## double perovskite Ba2LuSbO6
r²SCAN results
static dielectric constant ε_0: 20.3

## HfTiS2Se2 (P3m1)
PBEsol+DMFT results
largest persistent d-electron local moment in the paramagnet: 0.000 μB
maximum instantaneous local moment of a d shell: 1.439 μB

## HfZr2SiC4 (P3m1), -1.5% biaxial strain in the (11-20) plane
GGA-PBEsol results
remark: doubtful
static dielectric constant ε_0: 22.1

## Sc-Ga-Al compound ScGa3Al2 (P-3m1)
MACE-MPA-0 (machine-learned potential) results
remark: doubtful: it relaxed to a cell whose proportions differ from the given one's by over 8%
ΔE_f: -0.25 eV/atom

## CsBrCl2 (P6_3/mmc)
PBEsol+D4 results
directional harmonic mean hole mass ⟨1/m_h*⟩⁻¹: 1.997 m0
C11: 28.79 GPa
C12: 26.09 GPa
C13: 12.74 GPa
C33: 11.45 GPa

## CuAu-ordered CuInS2 (P-4m2), +1% biaxial strain in the (001) plane
r²SCAN results
remark: without LO-TO splitting
top zone-centre optical mode: 302 cm-1
lab value: unstrained CuInS2 (I-42d): highest zone-centre phonon = 328 cm⁻¹ (infrared spectroscopy)

## YSeO3F (P21/m)
r²SCAN results
softest optical mode frequency at q = 0 (negative if unstable): 49.28 cm-1

## hexagonal InFeO3 (P6_3/mmc), at 6 GPa
r²SCAN results
remark: not the ground state; doubtful: the gap is so narrow that the bands may be crossed or inverted
computed energy band gap: 0.13 eV

## Ta-Ag-Zn compound TaAg3Zn2 (P4/mmm)
r²SCAN results
resistivity ρ at 300 K: 11.2 μΩ cm

## MgCd2WO6 (R3), +4.5% shear strain between [0001] and [11-20]
HSE results
computed E_g^dir: 4.051 eV

## Pb2Si3C4Ge (I-4m2)
HSE results
softest optical mode frequency at q = 0 (negative if unstable): 72.24 cm-1

## Au2NiIn (I-4m2)
SevenNet-0 (machine-learned potential) results
ΔE_f: -0.07 eV/atom

## potassium lanthanum ruthenium oxide (KLa2RuO6) (C2/m)
r²SCAN results
remark: not the ground state
average volume per atom: 15.0 Å³/atom

## strontium calcium titanium nitride (SrCaTi2N4) (P4mm)
GGA-PBEsol results
softest optical mode frequency at q = 0 (negative if unstable): 110.6 cm-1

## Ba3Bi2O8 (R-3m)
r²SCAN results
ρ_calc: 6.586 g cm⁻³
mean nearest-neighbour (NN) spacing: 2.131 Å
lattice parameter along the a axis: 6.214 Å
unit-cell parameter c: 21.66 Å
mean Bi-site bond distance (CN = 4): 1.993 Å

## tungsten selenide (WSe3) (Pm-3m), +0.8% biaxial strain in the (001) plane
PET-OMAD-S (machine-learned potential) results
elastic strain energy: 2.461 meV/atom
mean in-plane stress (negative in compression): 1.612 GPa

## Ta-Au-In compound Ta4AuIn3 (P4/mmm)
GGA-PBEsol results
K_0: 162 GPa

## scandium gold oxide (ScAuO2) (P6_3/mmc)
AM05 results
directional harmonic mean hole mass ⟨1/m_h*⟩⁻¹: 0.627 m0

## RaMgPH (P3m1), -0.5% biaxial strain in the (0001) plane
GGA-PBEsol results
static dielectric constant ε_0: 14.9

## vanadium telluride (VTe4) (P4/mcc)
GGA-PBEsol results
computed energy band gap: 0.00 eV

## MoWGe2Si2 (C2/m)
HISS results
electronic density of states near the Fermi level (within about 0.2 eV): 0.056 states/eV per atom

## Ag2In2GeO6 (C2/m)
B3LYP results
K_0: 96 GPa

## zinc-blende BeSe (F-43m), +1.2% biaxial strain in the (111) plane
HSE results
remark: without LO-TO splitting
top zone-centre optical mode: 508 cm-1
lab value: BeSe (F-43m): highest zone-centre phonon = 501 cm⁻¹ (film, Raman scattering)

## ordered Cd0.25Hg0.75O (Pm), -1% biaxial strain in the (010) plane
HSE06+D3(BJ) results
computed energy band gap: 1.57 eV

## potassium sodium bismuth bromide (KNa2BiBr6) (R3)
HISS results
average volume per atom: 34.2 Å³/atom

## Nb-Mo-Ru compound Nb3MoRu2 (Cmmm), +0.75% biaxial strain in the (001) plane
HSE results
electronic density of states near the Fermi level (within about 0.2 eV): 0.403 states/eV per atom
elastic strain energy: 2.589 meV/atom
mean in-plane stress (negative in compression): 3.591 GPa

## GeS2 (Fdd2)
r²SCAN results
one-third of the trace of the high-frequency dielectric tensor: 4.264
long-wavelength index of refraction (isotropic average): 2.065
lab value: refractive index = 2.25 (orthorhombic, single crystal, least principal value, yellow light)

## calcium iron copper oxide (Ca3Fe2CuO6) (C2/m)
GGA-PBEsol results
alloy formation enthalpy from the P4/mmm parent compounds CaCuO2 and CaFeO2: -6.252 meV/atom
Poisson's ratio (Voigt–Reuss–Hill average): 0.279
longitudinal sound velocity v_l (polycrystalline): 6.438 km/s
polycrystalline transverse sound velocity: 3.567 km/s
θ_D from elastic constants: 525.7 K

## Tl3RbS2 (P-4m2), at 0.5 GPa
LDA results
remark: without LO-TO splitting
top zone-centre optical mode: 195 cm-1

## Ca-Ag-In compound CaAg2In (Fm-3m)
LDA results
remark: without LO-TO splitting
top zone-centre optical mode: 213 cm-1

## RbIrS2 (R-3m), on the lattice of KIrS2
GGA-PBEsol results
remark: without LO-TO splitting
top zone-centre optical mode: 355 cm-1

## TiPtSSe3 (Pm)
HSE06+D3(BJ) results
computed energy band gap: 0.24 eV